formula; symmetry; case; method; remark; result; expt.
ZrSSe; P63mc; freestanding sheet, 4 layers thick; r2SCAN; doubtful; ionization energy 5.95 eV; -
(100) Cd2Zn3Se4Te surface; Imm2; film thickness 8.5 Å; PBE; -; surface energy 0.24 J/m2; -
Ti2WAl9; P4/mmm; -; PBEsol; -; "lattice constant a 3.968 Å; lattice constant c 11.68 Å"; -
Cu; -; -; PET-OMAD-S (machine-learned potential); -; volume 11.3 Å³/atom; volume = 11.49 Å³/atom (180 K, diffraction)
(11-20) Ni2GaAl2 surface; P3m1; film thickness 8.0 Å; PBE; doubtful; density of states within about 0.2 eV of the Fermi level 0.467 states/eV per atom; -
CoPd; P-6m2; -; PBEsol; -; net moment 1.12 μB/atom; CoPd (Fm-3m): saturation moment per atom = 1.16 μB (extrapolated to 0 K and infinite field, magnetic induction)
LaYNb2O8; C2; -; vdW-DF-cx; -; calculated band gap 3.64 eV; -
wurtzite BN; -; -; r2SCAN; -; energy of formation -1.30 eV/atom; formation enthalpy = -262 kJ/mol (w-BN (wurtzitic), 298 K, derived from measured w-BN to h-BN transformation enthalpy, differential scanning calorimetry)
rock-salt LaSb; Fm-3m; (001) surface, 16.1 Å film; PBE; -; density of states within about 0.2 eV of the Fermi level 0.118 states/eV per atom; -
(001) Ni3Sn4 surface; C2/m; film thickness 10.2 Å; PW91; doubtful: it includes the strain energy of another functional's geometry; surface energy 1.00 J/m2; -
Ga2Al2AsSb3; Pm; Pb_Al (next to 1 As and 3 Sb), Pb doping level: 25%; r2SCAN; -; "lattice constant a 7.067 Å; lattice constant b 4.304 Å; lattice constant c 7.538 Å; mean distance from the doped site to its 4 nearest neighbours 2.882 Å; change in volume per atom 4.411 %"; -
ZrTaNbGa9; Cm; -; PBE; doubtful: it includes the strain energy of another functional's geometry; energy of mixing from ZrTa2Ga9 and ZrNb2Ga9 in the C2/m structure -0.478 meV/atom; -
(11-20) TaAl surface; R-3m; film thickness 8.8 Å; PBEsol; -; work function 3.84 eV; -
(11-20) SnSi2 surface; P3m1; slab thickness 8.3 Å, H-passivated; HSE06; -; calculated band gap 1.82 eV; -
ordered Na0.5Li0.5C; Imm2; -; PBEsol; -; volume 14.9 Å³/atom; -
ordered Ge0.25Si0.75; P3m1; neutral V_Si (site 7 of 9), in the silicon-rich limit, using a cell of 36 atoms; TPSS; doubtful: it includes the strain energy of another functional's geometry; defect formation energy 3.27 eV; -